First-principles data

formula, space group, system, method, remark, E_vac − E_VBM [eV], lab value
Ag2ZnSnS4, I-42m, (001) surface, r2SCAN+rVV10, -, 5.29, -
Ba1 Ge2 P2, "P4_2mc, No. 105", (100) surface plane, r2SCAN+rVV10, -, 2.41, -
Ge3 Mg2 O8, "P4_332, No. 212", (100) surface plane, r2SCAN meta-GGA, -, 6.78, -
cubic SrTiO3, Pm-3m, (110) surface, r2SCAN meta-GGA, -, 6.31, "SrTiO3 (cubic perovskite, Pm-3m): ionisation energy 7.5 eV ((001) face, photoelectron spectroscopy)"
RhBr3, Pnma, (011) surface, r2SCAN+U+rVV10, -, 6.29, -
Ag1 Cd1 In1 S3, "Cm, No. 8", (010) surface plane, r2SCAN+rVV10, -, 6.06, -
indium monoselenide, "I4/mmm, No. 139", (211) surface plane, r2SCAN meta-GGA, -, 5.15, -
Li2Er2B2SeO10, P21/c, (100) surface, r2SCAN meta-GGA, 4f levels left out, 6.49, -
As1 Bi1 Ni1 O5, "P-1, No. 2", (100) surface plane, r2SCAN+U, -, 5.92, -
Be2 Cd1 Se3, "Cmc2_1, No. 36", (100) surface plane, r2SCAN+rVV10, -, 6.51, -
Ca2 La1 O6 Ru1, "Pc, No. 7", (010) surface plane, r2SCAN meta-GGA, -, 5.29, -
Hg2 S1 Te1, "R3m, No. 160", (11-20) surface plane, r2SCAN+rVV10, -, 5.37, -
Co1 K1 O2, "P4/nmm, No. 129", (001) surface plane, r2SCAN meta-GGA, -, 2.92, -
InGaSe3, P61, (11-20) surface, r2SCAN+rVV10, -, 5.98, -
SrWN3, P21/c, (100) surface, r2SCAN+rVV10, -, 3.49, -
KTiPSe5, C2/m, (001) surface, r2SCAN+rVV10, -, 5.78, -